Simulation summary

At the r2SCAN+rVV10, quasi-harmonic to first order level, PaSc (No. 187) shows a r2SCAN average linear TEC in the range 300–1000 K of 9.6 ppm/K, a r2SCAN thermal pressure coefficient at room temperature of 1.91 MPa/K, a r2SCAN Grüneisen parameter γ at room temperature of 1.08 and a mean linear thermal expansion coefficient at room temperature from r2SCAN of 8.8 ppm/K. At the r2SCAN+rVV10, quasi-harmonic to first order level, AlSb (F-43m) shows a r2SCAN average linear TEC in the range 300–1000 K of 4.9 ppm/K, a r2SCAN thermal pressure coefficient at room temperature of 0.73 MPa/K, a r2SCAN Grüneisen parameter γ at room temperature of 0.57, a mean linear thermal expansion coefficient at room temperature from r2SCAN of 4.3 ppm/K, a coefficient of thermal expansion α$_{a}$ in the a direction at room temperature calculated with r2SCAN of 4.3 ppm/K and a r2SCAN lattice thermal expansion coefficient (1/b)(db/dT) at room temperature of 4.3 ppm/K. As measured, it has a Grüneisen parameter of 0.6 (high-temperature value, thermal expansion), a linear thermal expansion coefficient of 4.2 10⁻⁶/K (300 K) and a linear thermal expansion coefficient of 4.88 10⁻⁶/K (zincblende). According to r2SCAN+rVV10, quasi-harmonic to first order, MgCd$_{3}$S$_{4}$ (No. 215) has a r2SCAN average linear TEC in the range 300–1000 K of 4.5 ppm/K, a r2SCAN thermal pressure coefficient at room temperature of 0.70 MPa/K, a r2SCAN Grüneisen parameter γ at room temperature of 0.45 and a mean linear thermal expansion coefficient at room temperature from r2SCAN of 3.8 ppm/K. At the r2SCAN+rVV10, quasi-harmonic to first order level, SnTe (No. 160) shows a r2SCAN average linear TEC in the range 300–1000 K of 9.1 ppm/K, a r2SCAN thermal pressure coefficient at room temperature of 0.97 MPa/K, a mode-averaged Gruneisen parameter ⟨γ⟩ at room temperature (vdW-corrected r2SCAN) of 0.761 and a mean linear thermal expansion coefficient at room temperature from r2SCAN of 9.1 ppm/K. In experiments on SnTe (cubic, Fm-3m), the linear thermal expansion coefficient is 21 10⁻⁶/K (270 K). According to r2SCAN+rVV10, quasi-harmonic to first order, rhombohedral GeSe has a r2SCAN average linear TEC in the range 300–1000 K of 12.4 ppm/K, a r2SCAN thermal pressure coefficient at room temperature of 1.24 MPa/K, a mode-averaged Gruneisen parameter ⟨γ⟩ at room temperature (vdW-corrected r2SCAN) of 0.709 and a mean linear thermal expansion coefficient at room temperature from r2SCAN of 12.4 ppm/K. According to r2SCAN+rVV10, quasi-harmonic to first order, HfBi$_{2}$ (No. 58) has a r2SCAN average linear TEC in the range 300–1000 K of 11.4 ppm/K, a r2SCAN thermal pressure coefficient at room temperature of 2.64 MPa/K, a r2SCAN Grüneisen parameter γ at room temperature of 1.71 and a mean linear thermal expansion coefficient at room temperature from r2SCAN of 11.3 ppm/K. According to r2SCAN+rVV10, quasi-harmonic to first order, Al$_{2}$GeTe (No. 122) has a r2SCAN average linear TEC in the range 300–1000 K of 6.7 ppm/K, a r2SCAN thermal pressure coefficient at room temperature of 1.01 MPa/K, a r2SCAN Grüneisen parameter γ at room temperature of 0.71, a mean linear thermal expansion coefficient at room temperature from r2SCAN of 5.9 ppm/K, a coefficient of thermal expansion α$_{a}$ in the a direction at room temperature calculated with r2SCAN of 6.5 ppm/K and a r2SCAN lattice thermal expansion coefficient (1/b)(db/dT) at room temperature of 6.5 ppm/K.